Simulation summary

TaNbP2 (P-6m2) by PET-OMat-S (machine-learned potential) => elastic constant C44 67.48 GPa
Ti$_3$SrBa$_2$O$_9$ (P3m1) by rigid-ion Morse (force field) (remark: doubtful) => elastic constant C44 76.97 GPa, Poisson's ratio (Hill average) 0.270, longitudinal speed of sound in a polycrystal 7.044 km/s, transverse speed of sound in a polycrystal 3.956 km/s, elastic Debye temperature 563.6 K
SbFe$_3$O$_6$ (R3) by PET-OMat-S (machine-learned potential) => elastic constant C44 34.47 GPa, Poisson's ratio (Hill average) 0.351, longitudinal speed of sound in a polycrystal 6.140 km/s, transverse speed of sound in a polycrystal 2.945 km/s, elastic Debye temperature 436.9 K
CuMgPI (P4/mmm) by PET-OMat-S (machine-learned potential) => elastic constant C44 22.23 GPa, Poisson's ratio (Hill average) 0.393
indium(III) nitride by PET-MAD-S 1.6 (machine-learned potential) => elastic constant C44 48.50 GPa, Poisson's ratio (Hill average) 0.327, Vickers hardness (empirical estimate) 8.240 GPa, longitudinal speed of sound in a polycrystal 5.552 km/s, transverse speed of sound in a polycrystal 2.816 km/s, elastic Debye temperature 376.5 K; vs experiment: nanoindentation hardness = 8.8 GPa (295 K, nanoindentation on the basal faces), Debye temperature = 660 K (wurtzite, calorimetric, calorimetry); InN (P63mc): C44 = 55 GPa (film, grazing-incidence inelastic x-ray scattering)
Al$_2$GaP$_2$N (P3m1) by PBE => elastic constant C44 48.93 GPa, Poisson's ratio (Hill average) 0.272, Vickers hardness (empirical estimate) 7.710 GPa, longitudinal speed of sound in a polycrystal 7.135 km/s, transverse speed of sound in a polycrystal 3.995 km/s, elastic Debye temperature 512.1 K
Zn$_7$S$_5$Se$_2$ (I-4m2) by Stillinger-Weber (force field) => elastic constant C44 31.62 GPa, Poisson's ratio (Hill average) 0.345, longitudinal speed of sound in a polycrystal 5.193 km/s, transverse speed of sound in a polycrystal 2.523 km/s, elastic Debye temperature 307.2 K
SnGeS$_2$ (R-3m) by MACE-MPA-0 (machine-learned potential) => elastic constant C44 41.22 GPa, Poisson's ratio (Hill average) 0.325, longitudinal speed of sound in a polycrystal 4.603 km/s, transverse speed of sound in a polycrystal 2.345 km/s, elastic Debye temperature 276.8 K
Pm (Fm-3m) by PBE => elastic constant C44 30.59 GPa, Poisson's ratio (Hill average) 0.251, longitudinal speed of sound in a polycrystal 3.066 km/s, transverse speed of sound in a polycrystal 1.767 km/s, elastic Debye temperature 180.1 K
LaSiGeTaO$_8$ (I-4m2) by SevenNet-0 (machine-learned potential) => elastic constant C44 5.97 GPa, Poisson's ratio (Hill average) 0.411
ZrSnO$_3$ (Pm-3m), same cell size and shape as PbZrO$_3$ by PBE => elastic constant C44 59.74 GPa, Poisson's ratio (Hill average) 0.289, longitudinal speed of sound in a polycrystal 6.539 km/s, transverse speed of sound in a polycrystal 3.559 km/s, elastic Debye temperature 481.1 K
ZrSi7C8 (P3m1) by GFN1-xTB (tight binding) => elastic constant C44 -198.8 GPa
Co$_3$Pd (P-6m2) by MACE-MPA-0 (machine-learned potential) => elastic constant C44 70.49 GPa, Poisson's ratio (Hill average) 0.302, longitudinal speed of sound in a polycrystal 5.634 km/s, transverse speed of sound in a polycrystal 3.000 km/s, elastic Debye temperature 433.5 K
In$_5$NP$_4$ (R3m) by MACE-MPA-0 (machine-learned potential) => elastic constant C44 24.83 GPa, Poisson's ratio (Hill average) 0.324, Vickers hardness (empirical estimate) 4.298 GPa, longitudinal speed of sound in a polycrystal 4.749 km/s, transverse speed of sound in a polycrystal 2.424 km/s, elastic Debye temperature 278.7 K
MnCa$_3$O$_4$ (P4/mmm) by SevenNet-l3i5 (machine-learned potential) (remark: not the ground state) => elastic constant C44 66.13 GPa, Poisson's ratio (Hill average) 0.254, longitudinal speed of sound in a polycrystal 7.355 km/s, transverse speed of sound in a polycrystal 4.226 km/s, elastic Debye temperature 587.1 K
GaInAsBi (P3m1) by MACE-MPA-0 (machine-learned potential) => elastic constant C44 14.42 GPa, Poisson's ratio (Hill average) 0.333, longitudinal speed of sound in a polycrystal 3.207 km/s, transverse speed of sound in a polycrystal 1.605 km/s, elastic Debye temperature 169.8 K